Simulation summary

| crystal | space group | lab value | method | remark | result |
|---|---|---|---|---|---|
| LiZrRuSb | F-43m | - | PET-OMAD-S (machine-learned potential) | - | Hill shear modulus 62.36 GPa; Young's modulus (Voigt–Reuss–Hill average) 162.2 GPa; elastic stiffness c11 189.7 GPa; elastic stiffness c12 108.9 GPa; elastic stiffness c44 83.40 GPa; polycrystalline Poisson's ratio ν (Hill average) 0.301 |
| Cd2Be3S3Se2 | R3m | - | PET-MAD-S 1.6 (machine-learned potential) | - | Hill shear modulus 31.69 GPa; Young's modulus (Voigt–Reuss–Hill average) 82.14 GPa; elastic stiffness c11 100.6 GPa; elastic stiffness c12 40.93 GPa; elastic stiffness c13 41.71 GPa; elastic stiffness c33 169.2 GPa |
| 4H-copper | P63/mmc | Cu (Fm-3m): Young's modulus = 123 GPa (approximate), Poisson's ratio = 0.35 (298 K), longitudinal speed of sound = 4.6 km/s (plate (bulk) velocity), transverse speed of sound = 2.3 km/s (rolled); Cu (fcc, Fm-3m): shear modulus = 45 GPa | PET-OMAD-S (machine-learned potential) | - | Hill shear modulus 53.14 GPa; Young's modulus (Voigt–Reuss–Hill average) 142.8 GPa; energy relative to fcc 3.58 meV atom⁻¹; polycrystalline Poisson's ratio ν (Hill average) 0.344; polycrystalline longitudinal elastic wave velocity vl 4.891 km/s; S-wave velocity of the polycrystalline material 2.388 km/s |
| Ga8N5P3 | P3m1 | - | PET-OMat-S (machine-learned potential) | - | Hill shear modulus 63.55 GPa; Young's modulus (Voigt–Reuss–Hill average) 159.8 GPa; elastic stiffness c11 185.5 GPa; elastic stiffness c12 59.82 GPa; elastic stiffness c13 65.14 GPa; elastic stiffness c33 242.8 GPa |
| La6InPb3 | Pmm2 | - | PBEsol | - | Hill shear modulus 18.17 GPa; Young's modulus (Voigt–Reuss–Hill average) 47.43 GPa; polycrystalline Poisson's ratio ν (Hill average) 0.305; polycrystalline longitudinal elastic wave velocity vl 2.834 km/s; S-wave velocity of the polycrystalline material 1.500 km/s; ΘD (elastic) 156.8 K |
| YInS3 | R3c | - | PBEsol | - | Hill shear modulus 20.22 GPa; Young's modulus (Voigt–Reuss–Hill average) 55.61 GPa; elastic stiffness c11 112.4 GPa; elastic stiffness c12 72.64 GPa; elastic stiffness c13 55.08 GPa; elastic stiffness c33 89.75 GPa |
| tetragonal SiS2 | I-42d | - | PET-OMAD-S (machine-learned potential) | - | Hill shear modulus 14.92 GPa; Young's modulus (Voigt–Reuss–Hill average) 37.01 GPa; elastic stiffness c11 49.48 GPa; elastic stiffness c12 -5.25 GPa; elastic stiffness c13 26.57 GPa; elastic stiffness c33 46.02 GPa |
| ordered CaSe0.25Te0.75 | R3m | - | PBEsol | - | Hill shear modulus 2.90 GPa; Young's modulus (Voigt–Reuss–Hill average) 8.42 GPa; elastic stiffness c11 33.64 GPa; elastic stiffness c12 25.12 GPa; elastic stiffness c13 24.16 GPa |
| InAt3 | C2/m | - | PET-MAD-S 1.6+D3(BJ) (machine-learned potential) | - | Hill shear modulus 8.88 GPa; Young's modulus (Voigt–Reuss–Hill average) 23.36 GPa; polycrystalline Poisson's ratio ν (Hill average) 0.315 |
| lithium hexafluorotitanate (Li2TiF6) | P-31m | - | PET-MAD-S 1.6+D3(BJ) (machine-learned potential) | - | Hill shear modulus 45.91 GPa; Young's modulus (Voigt–Reuss–Hill average) 112.3 GPa; elastic stiffness c11 115.4 GPa; elastic stiffness c12 33.03 GPa; elastic stiffness c13 44.12 GPa; elastic stiffness c33 140.3 GPa |
| Mn7S3Te4 | Imm2 | - | MACE-MPA-0 (machine-learned potential) | not the ground state | Hill shear modulus 13.94 GPa; Young's modulus (Voigt–Reuss–Hill average) 36.86 GPa; polycrystalline Poisson's ratio ν (Hill average) 0.322; polycrystalline longitudinal elastic wave velocity vl 3.574 km/s; S-wave velocity of the polycrystalline material 1.830 km/s; ΘD (elastic) 200.4 K |
| ZrNb3Pd4Ga4 | Cm | - | PET-OMat-S (machine-learned potential) | - | Hill shear modulus 54.19 GPa; Young's modulus (Voigt–Reuss–Hill average) 145.0 GPa; maximum zone-centre phonon frequency ω_max of the modelled cell 244.2 cm-1; enthalpy of mixing ΔH_mix from the I4mm end members NbPdGa and ZrPdGa 1.647 meV atom⁻¹; polycrystalline Poisson's ratio ν (Hill average) 0.338; polycrystalline longitudinal elastic wave velocity vl 4.923 km/s |
| Zn4TaNbN6 | C2 | - | PBEsol | - | Hill shear modulus 56.17 GPa; Young's modulus (Voigt–Reuss–Hill average) 151.5 GPa; polycrystalline Poisson's ratio ν (Hill average) 0.349; polycrystalline longitudinal elastic wave velocity vl 5.875 km/s; S-wave velocity of the polycrystalline material 2.832 km/s |
| InGa2Al2Sb5 | Cm | - | PET-OMat-S (machine-learned potential) | - | Hill shear modulus 24.83 GPa; Young's modulus (Voigt–Reuss–Hill average) 62.57 GPa; polycrystalline Poisson's ratio ν (Hill average) 0.260; calculated Vickers hardness (empirical relation) 3.749 GPa; polycrystalline longitudinal elastic wave velocity vl 3.969 km/s; S-wave velocity of the polycrystalline material 2.260 km/s |
| CoNiCuAl2 | P3m1 | - | EAM (force field) | - | Hill shear modulus 21.00 GPa; Young's modulus (Voigt–Reuss–Hill average) 59.02 GPa; elastic stiffness c11 131.5 GPa; elastic stiffness c12 104.8 GPa; elastic stiffness c13 71.46 GPa; elastic stiffness c33 175.6 GPa |
| Li2MgI4 | Cmmm | - | PET-OMAD-S+D3(BJ) (machine-learned potential) | - | Hill shear modulus 15.80 GPa; Young's modulus (Voigt–Reuss–Hill average) 38.59 GPa; polycrystalline Poisson's ratio ν (Hill average) 0.221; polycrystalline longitudinal elastic wave velocity vl 3.032 km/s; S-wave velocity of the polycrystalline material 1.815 km/s; ΘD (elastic) 199.3 K |
| LiAgIn2Se4 | I-4 | - | MACE-MPA-0+D3(BJ) (machine-learned potential) | - | Hill shear modulus 12.55 GPa; Young's modulus (Voigt–Reuss–Hill average) 34.21 GPa; elastic stiffness c11 51.26 GPa; elastic stiffness c12 35.87 GPa; elastic stiffness c13 38.11 GPa; elastic stiffness c33 49.25 GPa |
| SnSi7 | Pmm2 | - | r2SCAN | - | Hill shear modulus 60.78 GPa; Young's modulus (Voigt–Reuss–Hill average) 148.0 GPa; polycrystalline Poisson's ratio ν (Hill average) 0.218; calculated Vickers hardness (empirical relation) 9.178 GPa; polycrystalline longitudinal elastic wave velocity vl 7.467 km/s |
| Ba2PtH4 | I4/mmm | - | BEEF-vdW | - | Hill shear modulus 11.49 GPa; Young's modulus (Voigt–Reuss–Hill average) 30.72 GPa; elastic stiffness c11 66.57 GPa; elastic stiffness c12 13.28 GPa; elastic stiffness c13 16.88 GPa |
| NaCu2PSe4 | I-42m | - | PET-MAD-S 1.6+D3(BJ) (machine-learned potential) | - | Hill shear modulus 14.13 GPa; Young's modulus (Voigt–Reuss–Hill average) 38.79 GPa; elastic stiffness c11 78.83 GPa; elastic stiffness c12 50.96 GPa; elastic stiffness c13 45.76 GPa; elastic stiffness c33 46.99 GPa |
| Rb2MgCdAs2 | P-4m2 | - | BEEF-vdW | - | Hill shear modulus 14.51 GPa; Young's modulus (Voigt–Reuss–Hill average) 35.64 GPa; elastic stiffness c11 54.05 GPa; elastic stiffness c12 9.30 GPa; elastic stiffness c13 12.04 GPa |
| Ag2CaGeCl6 | R3 | - | PBEsol | - | Hill shear modulus 7.92 GPa; Young's modulus (Voigt–Reuss–Hill average) 22.32 GPa; elastic stiffness c11 51.46 GPa; elastic stiffness c12 35.46 GPa; elastic stiffness c13 36.59 GPa |
| SrHgAsH | P3m1 | - | MACE-MPA-0+D3(BJ) (machine-learned potential) | - | Hill shear modulus 27.47 GPa; Young's modulus (Voigt–Reuss–Hill average) 69.73 GPa; elastic stiffness c11 103.2 GPa; elastic stiffness c12 42.33 GPa; elastic stiffness c13 30.16 GPa; elastic stiffness c33 61.41 GPa |
| Nb5Ru | P4/mmm | - | PET-OMat-S (machine-learned potential) | - | Hill shear modulus 43.78 GPa; Young's modulus (Voigt–Reuss–Hill average) 122.0 GPa; elastic stiffness c11 278.6 GPa; elastic stiffness c12 160.8 GPa; elastic stiffness c13 140.6 GPa; elastic stiffness c33 286.8 GPa |